First-principles data

Calculations on hexagonal zinc telluride [P6₃mc, no. 186] with revPBE+D3(BJ) yield a cell volume per atom of 27.8 Å^3/atom. Experimentally, it has a volume of 27.59 Å³/atom (diffraction).

With PET-OMAD-S (machine-learned potential), we obtain for Al₄As₃Sb [Cm, no. 8] a cell volume per atom of 24.3 Å^3/atom.

With r²SCAN, we obtain for GaFeRbF₆ [Imma, no. 74] a magnetization M of 0.00 μ_B/atom.

Calculations on VNb₃C₂ [P3m1, no. 156] with PET-OMat-S (machine-learned potential) yield a frequency of the lowest Γ-point optical mode (negative values denote imaginary frequencies) of 62.56 cm⁻¹.

With r²SCAN, we obtain for Cd2ZnSSe2 [I-4m2] an enthalpy of formation of -0.80 eV per atom.

Calculations on ZnCdCaSe₃ [P3m1, no. 156] with PBEsol yield a cell volume per atom of 28.1 Å^3/atom.

With MACE-MPA-0 (machine-learned potential), we obtain for Fe3Co2Ni [P-3m1] a shear modulus (VRH average) of 77.84 GPa, an isotropic Young's modulus in the Voigt–Reuss–Hill (VRH) scheme of 205.6 GPa, a C11 of 337.4 GPa, a C12 of 134.3 GPa, a C13 of 99.49 GPa and a C33 of 377.4 GPa.

With PBEsol, we obtain for TiHfSe₄ [P4̄m2, no. 115] (external pressure of 2 GPa) a lattice parameter a of 4.454 Å, a c lattice constant of 6.454 Å, a calculated density of 7.033 g/cm³, a ⟨dNN⟩ of 2.591 Å, a shortest Se–neighbor distance in the first coordination shell of 2.564 Å and a maximum distance from Se to its first-shell neighbors of 3.334 Å.

Calculations on Ga₂InP₃ [P3m1, no. 156] with PBEsol yield a cell volume per atom of 21.8 Å^3/atom.

Calculations on HfGe2TiO8 [Pmm2] (+3% uniaxial strain along [010], other dimensions held) with PBE+D3(BJ) yield a conduction-band effective mass of 0.39 m0.

With PET-MAD-S 1.6 (machine-learned potential), we obtain for NaPb [Pm-3m] an energy relative to the P4/mmm phase of 1.49 meV per atom.

With HSE06@PBE, we obtain for KLaSiS4 [P21/m] a calculated energy gap of 3.80 eV.

Calculations on Pb4S3Se [R-3m] (-0.8% uniaxial strain along [0001]) with PET-MAD-S 1.6 (machine-learned potential) (remark: without LO-TO splitting) yield a highest-frequency Γ mode without LO–TO splitting of 237 cm⁻¹.

With r²SCAN, we obtain for InPt₂Sb [P2₁/m, no. 11] an electronic density of states near the Fermi level (within about 0.2 eV) of 0.432 states/eV per atom.

Calculations on CoFe₇ [C2/m, no. 12] with MACE-MPA-0 (machine-learned potential) yield a cell volume per atom of 11.8 Å^3/atom.

With optB86b-vdW, we obtain for Co₃RuGe₂Si₂ [Cm, no. 8] (-1% biaxial strain parallel to (001)) a calculated energy gap of 0.00 eV.

With PBEsol, we obtain for BaNa₂NI [P4/mmm, no. 123] a cell volume per atom of 26.0 Å^3/atom.

With HSE06@PBE, we obtain for AlGa₃P₂As₂ [Amm2, no. 38] (-2.4% uniaxial deformation along [010]) a calculated minimum direct band gap of 1.728 eV.

Calculations on Al₂RuB₆ [R3̄m, no. 166] (ordered, space group R3̄m, 42% unlike pairs) with PBE yield an electronic density of states near the Fermi level (within about 0.4 eV) of 0.314 states/eV per atom and a total energy minus that of the R3̄m configuration in which 67% of pairs are unlike of -7.678 meV per atom.

Calculations on ZnCd₂MgO₄ [P3m1, no. 156] (+1.2% biaxial strain parallel to (101̄0)) with HSE06 yield a calculated energy gap of 1.46 eV.

With SevenNet-0+D3(BJ) (machine-learned potential), we obtain for TiZrBa₂O₆ [P4/mmm, no. 123] (-0.8% biaxial strain parallel to (110)) a cell volume per atom of 13.9 Å^3/atom.

With PET-MAD-S 1.6 (machine-learned potential), we obtain for WTa₂Ge₆ [C222, no. 21] (remark: without LO-TO splitting) a highest-frequency Γ mode without LO–TO splitting of 249 cm⁻¹.

With RPBE, we obtain for lithium manganese dioxide [Fddd, no. 70] (-1.5% biaxial strain parallel to (001)) a calculated minimum direct band gap of 1.248 eV.

Calculations on HgCdSSe [Pmm2, no. 25] with PET-MAD-S 1.6 (machine-learned potential) yield an enthalpy of formation of -0.51 eV per atom.